Computed values

CaPdIn2, (001) thin film, ~8 Å thick, outermost In replaced by Al by hybrid DFT (HSE06) => work function 4.0 eV
CuSbSe (Pnma), neutral Sb-on-Se antisite, 24-atom cell by DFT (LDA) => theoretical gap between filled and empty levels 0.000 eV
HfNb2MoC4 (#12), (010) surface plane, 4.7 Å thick film by hybrid DFT (HSE06) => work function 3.9 eV
L12 Fe3Ga, substitutional Zn impurity at the Ga site, 1 out of 8 by r²SCAN+rVV10 => density of states within about 0.4 eV of the Fermi level 0.471 states/eV per atom, spin polarisation near the Fermi level -51.83 %, net spin moment of the cell 58.49 μB, largest spin moment on one atom 2.607 μB
TaNbGe4 (C2/m), (010) surface, 10.1 Å film by DFT (r2SCAN) => work function 4.5 eV
FeRu2Ni2Cu (#5) by rVV10 (remark: not the ground state) => density of states within about 0.4 eV of the Fermi level 1.332 states/eV per atom, spin polarisation near the Fermi level 3.19 %, largest spin moment on one atom 1.596 μB
CoCu2Al4 (#12), (110) surface plane, 7.9 Å thick film by DFT (PBEsol) => density of states within about 0.2 eV of the Fermi level 0.538 states/eV per atom
MgLa2Al (#123) by DFT (r2SCAN) => density of states within about 0.2 eV of the Fermi level 0.837 states/eV per atom, mean Fermi velocity 2.684 10⁵ m/s
EuCd2Sb2 (#164) by MS-B86bl => theoretical band gap 0.0 eV; vs experiment: band gap = 0.52 eV (4 K, infrared transmission edge)
CaPtP (#194), (11-20) surface plane, 8.0 Å thick film by DFT (PBEsol) => work function 4.0 eV
BaSr2CrF8 (#2) by MACE-MPA-0 (machine-learned potential) => volume 18 Å³/atom
NbZnGa (#129), (100) surface plane, 7.3 Å thick film by hybrid DFT (HSE06) (remark: doubtful: it includes the strain energy of another functional's geometry) => surface energy 2.0 J/m2
NbCl2I2 (#71) by evGW@r²SCAN => theoretical widest gap near the Fermi level 2.363 eV, theoretical gap between filled and empty levels 2.363 eV
Ni3AuSb8 (R-3), (0001) surface, 10.9 Å film by DFT (r2SCAN) => surface energy 1.1 J/m2
Ga3Al3P4As2 (#156), neutral P monovacancy (site 1 of 4), 48 atoms per supercell by DD-RSH-CAM (remark: doubtful) => theoretical widest gap near the Fermi level 0.446 eV, net spin moment of the cell 0.500 μB, largest spin moment on one atom 0.059 μB
BaBOF3 (#14), substitutional Ge impurity at the B site, 1 out of 8 by DFT (PBEsol) => theoretical widest gap near the Fermi level 3.151 eV, theoretical gap between filled and empty levels 0.817 eV